Calculated properties

tetragonal Ba2SnZrO6 (P4/mmm) by MACE-MPA-0 (machine-learned potential) (remark: without LO-TO splitting) => highest-frequency Γ mode without LO–TO splitting 662 1/cm
cubic HgTe (F-43m), at 4 gigapascals by Stillinger-Weber (force field) (remark: without LO-TO splitting) => highest-frequency Γ mode without LO–TO splitting 185 1/cm [experimental value: HgTe (zinc blende, F-43m): highest zone-centre phonon 116 cm⁻¹ (film, 1.5 K, resonant Raman scattering)]
4H-SiC (P63mc), (0001) biaxial strain, ε∥ = +2.25%, ε⊥ = 0 by DFT (LDA) (remark: without LO-TO splitting) => highest-frequency Γ mode without LO–TO splitting 890 1/cm [experimental value: unstrained SiC (3-layer polytype, F-43m): highest zone-centre phonon 795 cm⁻¹ (Raman)]
zinc-blende GaAs (F-43m), +1.5% shear strain between [110] and [001] by bond-order (force field) (remark: without LO-TO splitting) => highest-frequency Γ mode without LO–TO splitting 306 1/cm [experimental value: unstrained GaAs (F-43m): highest zone-centre phonon 268.2 cm⁻¹ (far-infrared ellipsometry)]
zinc-blende GaBi, biaxial ε∥ = -3%, (110) plane by DFT-PBE (remark: without LO-TO splitting) => highest-frequency Γ mode without LO–TO splitting 181 1/cm
NiAs-type NiBi, uniaxial strain ∥ [0001]: -2% by DFT-PBEsol (remark: without LO-TO splitting) => highest-frequency Γ mode without LO–TO splitting 241 1/cm
tetragonal BeCd3O4 (I-42m) by PET-OMat-S (machine-learned potential) (remark: without LO-TO splitting) => highest-frequency Γ mode without LO–TO splitting 610 1/cm
rhombohedral ordered SbTe0.5Se0.5 (R-3m) by optB88-vdW (remark: doubtful: it relaxed to a cell whose proportions differ from the given one's by over 8%; without LO-TO splitting) => highest-frequency Γ mode without LO–TO splitting 123 1/cm
half-Heusler TiCoSb, at 4 gigapascals by LDA+U+SOC (remark: without LO-TO splitting) => highest-frequency Γ mode without LO–TO splitting 278 1/cm [experimental value: TiCoSb (half-Heusler, F-43m) at ambient pressure: highest zone-centre phonon 264 cm⁻¹ (300 K, Raman spectroscopy)]
rhombohedral Na2HCl (R-3m), biaxial ε∥ = +1%, (10-10) plane by DFT-PBE (remark: without LO-TO splitting) => highest-frequency Γ mode without LO–TO splitting 644 1/cm
monoclinic NiPd (C2/m) by DFT-PBE (remark: without LO-TO splitting) => highest-frequency Γ mode without LO–TO splitting 247 1/cm
hexagonal NbB2, biaxial ε∥ = -1.2%, (0001) plane by optB88-vdW (remark: without LO-TO splitting) => highest-frequency Γ mode without LO–TO splitting 794 1/cm